First-principles data

compound  space group  case  theory  remark  result  measured
CaPbTi2O6  I-42m  -  GGA-PBE  -  density 6.094 g/cm³; mean distance to the nearest neighbour 2.090 Å; lattice constant a 5.496 Å; lattice constant c 7.921 Å; mean distance from the Ca site to its 12 nearest neighbours 2.770 Å  -
In2GaN3  P3m1  -  DFT-LDA  -  density 6.865 g/cm³; mean distance to the nearest neighbour 2.029 Å; lattice constant a 3.381 Å; lattice constant c 8.343 Å; mean distance from the N site to its 4 nearest neighbours 2.077 Å  -
cubic SrTiO₃  -  -0.75% (001) biaxial strain  GGA-PBEsol  -  density 5.207 g/cm³; mean distance to the nearest neighbour 2.098 Å; shortest distance from Ti to its first shell of neighbours 1.933 Å; longest distance from Ti to its first shell of neighbours 1.957 Å; strain normal to the (001) plane 0.457 %  unstrained SrTiO3 (Pm-3m): density = 5.1 g/cm³
Ge₇C  P3m1, #156  -  GGA-PBEsol  -  density 5.365 g/cm³; mean distance to the nearest neighbour 2.286 Å; lattice constant a 3.830 Å; lattice constant c 12.68 Å; mean distance from the C site to its 4 nearest neighbours 2.214 Å  -
WNbAl10  P312  -  GGA-PBE  -  density 4.759 g/cm³; mean distance to the nearest neighbour 2.774 Å; lattice constant a 4.951 Å; lattice constant c 8.983 Å; mean distance from the Nb site to its 12 nearest neighbours 2.832 Å  -
AlH2F  P4/mmm  -  r2SCAN meta-GGA  -  density 1.947 g/cm³; mean distance to the nearest neighbour 1.713 Å; lattice constant a 3.357 Å; lattice constant c 3.631 Å; mean distance from the Al site to its 4 nearest neighbours 1.679 Å  -
chalcopyrite CuAlS₂  -  -  GGA-PBEsol  -  density 3.552 g/cm³; mean distance to the nearest neighbour 2.269 Å; lattice constant a 5.258 Å; lattice constant c 10.46 Å; mean distance from the S site to its 4 nearest neighbours 2.273 Å  density = 3.47 g/cm³ (chalcopyrite), a = 5.323 Å
MnFe  P4/mmm, #123  -  GGA-PBE  doubtful  density 8.794 g/cm³; mean distance to the nearest neighbour 2.452 Å; lattice constant a 2.452 Å; lattice constant c 3.478 Å; mean distance from the Fe site to its 12 nearest neighbours 2.455 Å  -
TaTi₂Co₈Ni  Pmm2, #25  -  GGA-PBE  -  density 9.425 g/cm³; mean distance to the nearest neighbour 2.542 Å; lattice constant a 3.614 Å; lattice constant b 3.633 Å; lattice constant c 10.82 Å; mean distance from the Ti site to its 12 nearest neighbours 2.550 Å  -
SrSnNbTiO₆  F-43m, #216  +0.75% (001) biaxial strain  GGA-PBE  -  density 5.667 g/cm³; mean distance to the nearest neighbour 2.166 Å; shortest distance from Sn to its first shell of neighbours 2.836 Å; longest distance from Sn to its first shell of neighbours 2.854 Å; strain normal to the (001) plane -0.484 %  -
GeSc₂S₂Te₂  R3m, #160  -  rev-vdW-DF2  -  density 4.385 g/cm³; mean distance to the nearest neighbour 2.636 Å; lattice constant a 3.675 Å; lattice constant c 46.80 Å; mean distance from the Sc site to its first shell of neighbours 2.968 Å  -
YGa₂N₃  C2/c, #15  -  r2SCAN meta-GGA  -  density 6.564 g/cm³; mean distance to the nearest neighbour 2.090 Å; lattice constant a 5.356 Å; lattice constant b 9.837 Å; lattice constant c 5.402 Å; β of the conventional cell 106.0 °  -